A 2D form of GeSe was studied in DFT (PBEsol) (remark: without LO-TO splitting), where its highest Γ-point phonon frequency equals 236 1/cm.
SnZnO2 in P4mm was studied in PBE+D3(BJ) (remark: without LO-TO splitting), where its highest Γ-point phonon frequency equals 518 1/cm.
Within DFT (PBE), CoNiB2 in P4/mmm (remark: without LO-TO splitting) is found to have a highest Γ-point phonon frequency of 438 1/cm.
AuPd in R-3m ((0001)-plane biaxial strain: +0.8%) was studied in PET-MAD-S 1.6 (machine-learned potential) (remark: without LO-TO splitting), where its highest Γ-point phonon frequency equals 189 1/cm.
Experimentally, SnBaO3 (cubic perovskite, Pm-3m) has a highest zone-centre phonon of 723 cm⁻¹ (single crystal, LO3 mode, flux-grown, far-IR spectroscopy). Within PET-OMat-S (machine-learned potential), SnBaO3 in Pm-3m (lattice fixed to that of SrSnO3) (remark: without LO-TO splitting) is found to have a highest Γ-point phonon frequency of 645 1/cm.
Within SevenNet-0 (machine-learned potential), CuPbCeO4 in I4mm (remark: without LO-TO splitting) is found to have a highest Γ-point phonon frequency of 479 1/cm.
Al5Sb4Bi in R3m was studied in PET-OMat-S+D3(BJ) (machine-learned potential) (remark: without LO-TO splitting), where its highest Γ-point phonon frequency equals 328 1/cm.
PbSnSi6 in R3m was studied in DFT (r2SCAN) (remark: without LO-TO splitting), where its highest Γ-point phonon frequency equals 452 1/cm.
Within MACE-MPA-0 (machine-learned potential), NbYMg2O6 in Cc (remark: without LO-TO splitting) is found to have a highest Γ-point phonon frequency of 747 1/cm.
Al4Ag3Ti7 in P4mm was studied in EAM (force field) (remark: without LO-TO splitting), where its highest Γ-point phonon frequency equals 282 1/cm.
In experiments on InN (F-43m), the highest zone-centre phonon is 457 cm⁻¹ (film, Raman scattering). Within DFT (PBE), rock salt InN in Fm-3m (under 12 GPa) (remark: without LO-TO splitting) is found to have a highest Γ-point phonon frequency of 310 1/cm.
CdZnTe2 in P3m1 was studied in DFT (PBE) (remark: without LO-TO splitting), where its highest Γ-point phonon frequency equals 165 1/cm.
In the lab, unstrained InCuO2 (3-layer polytype, R-3m) shows a highest zone-centre phonon of 678 cm⁻¹ (powder, Raman). Within PBEsol+D3, 3R-InCuO2 ((11-20)-plane biaxial strain: +1.6%) (remark: without LO-TO splitting) is found to have a highest Γ-point phonon frequency of 627 1/cm.
Al2PAs in R3m (+3% biaxial strain in the (0001) plane, other dimensions held) was studied in DFT (PBEsol) (remark: without LO-TO splitting), where its highest Γ-point phonon frequency equals 396 1/cm.
Within MACE-MPA-0 (machine-learned potential), VCoSi in F-43m (remark: without LO-TO splitting) is found to have a highest Γ-point phonon frequency of 333 1/cm.
Within SevenNet-l3i5 (machine-learned potential), Pb2ZrNbO6 in I4mm (remark: without LO-TO splitting) is found to have a highest Γ-point phonon frequency of 709 1/cm.
Within MACE-MPA-0 (machine-learned potential), Al2BiScO6 in P4/mmm (remark: without LO-TO splitting) is found to have a highest Γ-point phonon frequency of 848 1/cm.
Measurements on Si0.5Ge0.5 (diamond-type random alloy, Fd-3m) find a highest zone-centre phonon of 490 cm⁻¹ (film, 300 K, Raman scattering). Within BLYP, SiGe in P-3m1 ((11-20)-plane biaxial strain: +2.4%) (remark: without LO-TO splitting) is found to have a highest Γ-point phonon frequency of 434 1/cm.
CuLi2Sb in Fm-3m was studied in vdW-DF-cx (remark: without LO-TO splitting), where its highest Γ-point phonon frequency equals 378 1/cm.
Within PBE+D3(BJ), CdHgI4 in P-4m2 (-1.5% biaxial strain in the (001) plane) (remark: without LO-TO splitting) is found to have a highest Γ-point phonon frequency of 164 1/cm.
Within SevenNet-l3i5 (machine-learned potential), Pt2BC2 in I4/mmm (remark: without LO-TO splitting) is found to have a highest Γ-point phonon frequency of 1237 1/cm.
Experiment gives unstrained SnS2 (P-3m1) a highest zone-centre phonon of 339 cm⁻¹ (single crystal, room-temperature far-infrared reflectivity). 1T-SnS2 (shear strain of +3.6% between the [1-100] and [0001] directions) was studied in PET-OMat-S+D3(BJ) (machine-learned potential) (remark: without LO-TO splitting), where its highest Γ-point phonon frequency equals 337 1/cm.
NbTaC2 in P-6m2 was studied in SevenNet-0 (machine-learned potential) (remark: without LO-TO splitting), where its highest Γ-point phonon frequency equals 590 1/cm.
Within PET-OMat-S (machine-learned potential), AgZn in Pm-3m (on the lattice of HfZn) (remark: without LO-TO splitting) is found to have a highest Γ-point phonon frequency of 104 1/cm.
SrTiO2Se in Pmm2 was studied in SevenNet-0 (machine-learned potential) (remark: doubtful: it relaxed to a cell whose proportions differ from the given one's by over 8%; without LO-TO splitting), where its highest Γ-point phonon frequency equals 794 1/cm.
B2 RuSi (under 6 GPa) was studied in DFT (r2SCAN) (remark: without LO-TO splitting), where its highest Γ-point phonon frequency equals 255 1/cm.
δ′-NbN in P63/mmc (+1.6% biaxial (0001) strain at constant perpendicular cell length) was studied in DFT (PBEsol) (remark: without LO-TO splitting), where its highest Γ-point phonon frequency equals 634 1/cm.
Measurements on unstrained BN (hexagonal, AA' stacking, P63/mmc) find a highest zone-centre phonon of 1366 cm⁻¹ (Raman spectroscopy). BN in P-6m2 ((0001)-plane biaxial strain: +2%) was studied in rev-vdW-DF2 (remark: without LO-TO splitting), where its highest Γ-point phonon frequency equals 1238 1/cm.
HgPdMgCa2 in Imm2 was studied in PET-OMat-S (machine-learned potential) (remark: without LO-TO splitting), where its highest Γ-point phonon frequency equals 241 1/cm.
Within DFT (PBEsol), Ag4OI2 in I4/mmm (remark: without LO-TO splitting) is found to have a highest Γ-point phonon frequency of 432 1/cm.
Within GFN1-xTB (tight binding), Ga2AlAs3 in Imm2 (-0.8% biaxial strain in the (001) plane) (remark: without LO-TO splitting) is found to have a highest Γ-point phonon frequency of 331 1/cm.
Experiment gives unstrained SnO2 (rutile, P42/mnm) a highest zone-centre phonon of 777 cm⁻¹ (single crystal, B2g mode). Within DFT (PBEsol), rutile SnO2 in P42/mnm (shear strain of +1.2% between the [001] and [100] directions) (remark: without LO-TO splitting) is found to have a highest Γ-point phonon frequency of 733 1/cm.